When intermetallic HfAuAl in F-43m, cubic is calculated with PBEsol0, the volume is 19.7 Å³/atom.
When SrPd2SiSb in I4mm is calculated with SevenNet-0 (machine-learned potential), the volume is 21.4 Å³/atom.
When ordered AlGaS2.5Se0.5 in C2, monoclinic is calculated with SevenNet-l3i5 (machine-learned potential), the volume is 18.7 Å³/atom.
We ran SevenNet-l3i5 (machine-learned potential) on Ni3Ag3Sn2 in P-6m2 and found that its volume is 16.2 Å³/atom.
We ran rVV10 on Sb4Se3 in Pnma, orthorhombic (under an applied pressure of 2 GPa) and found that its volume is 29.8 Å³/atom.
When the zirconium germanide ZrGe in Fm-3m, cubic is calculated with PBEsol, the volume is 19.8 Å³/atom.
When intermetallic Sc2Pd2HgAu in Amm2, orthorhombic is calculated with PET-MAD-S 1.6 (machine-learned potential), the volume is 18.0 Å³/atom.
When As3GaIn4N2 in Imm2, orthorhombic is calculated with PBEsol, the volume is 21.1 Å³/atom.
When intermetallic TaPt5 in Cmmm, orthorhombic (under an applied pressure of 2 GPa) is calculated with PBEsol, the volume is 15.2 Å³/atom.
When Rh3Sb in I4/mmm is calculated with MS-PBEl, the volume is 15.0 Å³/atom.
We ran rSCAN on the tantalum nickel phosphide TaNiP in P-6m2, hexagonal and found that its volume is 13.2 Å³/atom.
When the barium aluminum oxide Ba2Al2O5 in C2/m, monoclinic is calculated with r2SCAN+D3(BJ)-ATM, the volume is 14.0 Å³/atom.
We ran vdW-DF-cx on CGe2Sn in R3m, rhombohedral (under an applied pressure of 6 GPa) and found that its volume is 18.6 Å³/atom.
We ran PET-OMat-S (machine-learned potential) on the lanthanum gold zinc silicide LaAu2ZnSi in I-4m2, tetragonal and found that its volume is 20.8 Å³/atom.
We ran PBEsol on Ba2Se2S in P-1 and found that its volume is 31.6 Å³/atom.
Experimentally, GeOSr3 (Pnma) has a volume of 25.73 Å³/atom (diffraction). We ran PBEsol on cubic inverse perovskite GeOSr3 and found that its volume is 25.1 Å³/atom.
When the scandium thallium indium telluride Sc3TlIn2Te6 in C2/m, monoclinic is calculated with BEEF-vdW, the volume is 32.6 Å³/atom.
When As2SiZn in R3m, rhombohedral is calculated with HSE06, the volume is 22.0 Å³/atom.
As measured, Mn3Pt (Pm-3m) has a volume of 14.08 Å³/atom (diffraction). When intermetallic Mn3Pt in P6_3/mmc, hexagonal is calculated with r2SCAN (remark: doubtful: a missing or small moment may come from starting with too little spin, or none), the volume is 11.6 Å³/atom.
We ran PBEsol on intermetallic RuPt in P4/mmm, tetragonal and found that its volume is 14.1 Å³/atom.
In the lab, O4SeTe (P1) shows a volume of 15.14 Å³/atom (diffraction). When O4SeTe in Pmc2_1, orthorhombic is calculated with SevenNet-0+D3(BJ) (machine-learned potential) (remark: doubtful: it relaxed to a cell whose proportions differ from the given one's by over 8%), the volume is 14.2 Å³/atom.
When ordered AgMgInTe0.5Se2.5 in P1, triclinic is calculated with PET-OMat-S (machine-learned potential), the volume is 29.4 Å³/atom.
Measurements on unstrained Ge2Ti (Fddd) find a volume of 15.97 Å³/atom (diffraction). When C54 Ge2Ti in Fddd, orthorhombic (uniaxial strain ε = -0.5% along [001]) is calculated with HSE06, the volume is 15.7 Å³/atom.
We ran r2SCAN on B2GeO6Zn in R-3, rhombohedral and found that its volume is 8.7 Å³/atom.